{"formula": "yttrium(II) hydride", "sg": "Cmce, no. 64", "expt.": "YH2 (Fm-3m): volume 12.02 Å³/atom (diffraction)", "xc": "DFT-PBE", "volume [Å³/atom]": 11.5}
{"formula": "Fe5Co3", "sg": "Im-3m, no. 229", "xc": "DFT-r2SCAN", "volume [Å³/atom]": 11.4}
{"formula": "Na2AgFeF6", "sg": "Fm-3m, no. 225", "xc": "r²SCAN+U", "density [g/cm³]": 3.52}
{"formula": "Be3CrN4", "sg": "Pmn21", "xc": "DFT-HSE06", "calculated band gap [eV]": 2.88}